We ran DFT (PBE) on wurtzite MgSe (space group P63mc) and found that its theoretical smallest valence-to-conduction band gap at the same k-point is 2.545 eV. When MgSe (zincblende, F-43m) is measured, the band gap is 4.0 eV. When ordered AgAlSe0.5S1.5 (space group #5) (-1.5% (001) biaxial strain) is calculated with DFT-LDA, the theoretical smallest valence-to-conduction band gap at the same k-point is 1.573 eV. When ordered LiTa0.5Nb0.5O3 (space group #83) is calculated with HSE06@PBE, the theoretical smallest valence-to-conduction band gap at the same k-point is 4.269 eV. We ran HSE06@PBE on CSi2O6 (space group #5) and found that its theoretical smallest valence-to-conduction band gap at the same k-point is 8.435 eV. When ordered Cd0.25Zn0.75S0.5Te0.5 (space group #35) (uniaxial [001] strain of +0.5%) is calculated with r2SCAN meta-GGA, the theoretical smallest valence-to-conduction band gap at the same k-point is 1.157 eV. We ran GFN1-xTB (tight binding) on wurtzite BP (+2% (0001) biaxial strain, out-of-plane dimension fixed) and found that its theoretical smallest valence-to-conduction band gap at the same k-point is 2.580 eV. Experimentally, BP (F-43m) has a smallest direct gap of 4.25 eV (film, photo- and electroreflectance). We ran HSE06+D3(BJ) on Na3VO4 (space group #121) (with the lattice vectors of Ag3VO4) and found that its theoretical smallest valence-to-conduction band gap at the same k-point is 5.764 eV. When PHF2 (space group #19) (-1.5% (001) biaxial strain) is calculated with r2SCAN+D3(BJ), the theoretical smallest valence-to-conduction band gap at the same k-point is 3.303 eV.